Calculated properties

Within MACE-MPA-0 (machine-learned potential), tetragonal SrTiO₃ in #140 is found to have a formation energy of -3.3 eV/atom. As measured, SrTiO3 (perovskite, Pm-3m) has a formation enthalpy of -1653 kJ/mol (galvanic cell measurements).
Within RPBE, ReSTe in F-43m (remark: doubtful: it includes the strain energy of another functional's geometry) is found to have a formation energy of -0.3 eV/atom.
Within PET-OMat-S+D3(BJ) (machine-learned potential), Ga₃Te₂Se in #8 is found to have a formation energy of -0.4 eV/atom.
Within PET-OMat-S (machine-learned potential), the lithium vanadium bromide Li₆VBr₈ in #225 is found to have a formation energy of -1.5 eV/atom.
Re₃S₄Cl in #2 was studied in PET-MAD-S 1.6+D3(BJ) (machine-learned potential), where its formation energy equals -0.8 eV/atom.
Within LAK, antiperovskite Sr3PbO in Pm-3m is found to have a formation energy of -1.6 eV/atom.
In3AuSn in Cm was studied in PBEsol, where its formation energy equals -0.1 eV/atom.
the zirconium tin sulfide ZrSnS₄ in #12 was studied in LDA (remark: doubtful: it includes the strain energy of another functional's geometry), where its formation energy equals -1.0 eV/atom.
Within LAK, the tin molybdenum oxide Sn₃MoO₈ in #71 (remark: doubtful: it includes the strain energy of another functional's geometry) is found to have a formation energy of -2.0 eV/atom.
Within PBEsol, BiScO3 in R3c is found to have a formation energy of -2.4 eV/atom.
Within PBEsol, the hafnium zirconium vanadium sulfide HfZrV₂S₈ in #1 is found to have a formation energy of -1.1 eV/atom.
RbO in Immm was studied in PBE, where its formation energy equals -1.0 eV/atom. Experimentally, it has a formation enthalpy of -472 kJ/mol for Rb2O2 (298 K).